Simulation summary

We ran PBEsol on LiH (space group Fm-3m) (remark: without LO-TO splitting) and found that its highest phonon wavenumber at q = 0 (without LO–TO splitting) is 622 1/cm. Experiment gives LiH (Fm-3m) a highest zone-centre phonon of 590.4 cm⁻¹ (zone-centre TO phonon).

When LiCaN (space group Pnma) (+2% biaxial strain in the (001) plane) is calculated with HSE06@PBE, the computed direct gap E_g,dir is 2.487 eV.

When rock-salt indium arsenide (space group Fm-3m) (uniaxial ε_[110] = +1.6%, ε_⊥ = 0) is calculated with PBEsol, the electronic DOS in a window of about ±0.2 eV centered on the Fermi energy is 0.573 states/eV per atom, the mean carrier speed at the Fermi energy is 8.368 10⁵ m/s, the strain energy E_s is 2.022 meV per atom and the uniaxial stress σ (positive in tension) is 1.680 GPa.

When cubic ordered Rb0.5Li0.5TaO3 (space group Fm-3m) (with the lattice vectors of CsLiTa2O6) is calculated with PBEsol, the conduction-band effective mass is 0.40 m₀.

When h-BN-type magnesium oxide (uniaxial ε_[0001] = +2.25%, ε_⊥ = 0) is calculated with AM05, the computed direct gap E_g,dir is 3.051 eV. Experiment gives unstrained MgO (Fm-3m) a band gap of 8.0 eV (probably optical gap).

When tetragonal cadmium manganese antimonide (CdMnSb2) (space group P4/nmm) is calculated with AM05 (remark: doubtful), the electronic DOS in a window of about ±0.2 eV centered on the Fermi energy is 0.495 states/eV per atom.

We ran PET-MAD-S 1.6 (machine-learned potential) on trigonal zirconium tantalum niobium nitride (ZrTaNb2N4) (space group P3m1) and found that its volume per atom is 11.2 Å^3/atom.

We ran rev-vdW-DF2 on monoclinic ordered Ge0.25Si0.75O2 (space group P2/m) (under uniaxial strain of -2.4% in the [100] direction) and found that its volume per atom is 8.2 Å^3/atom.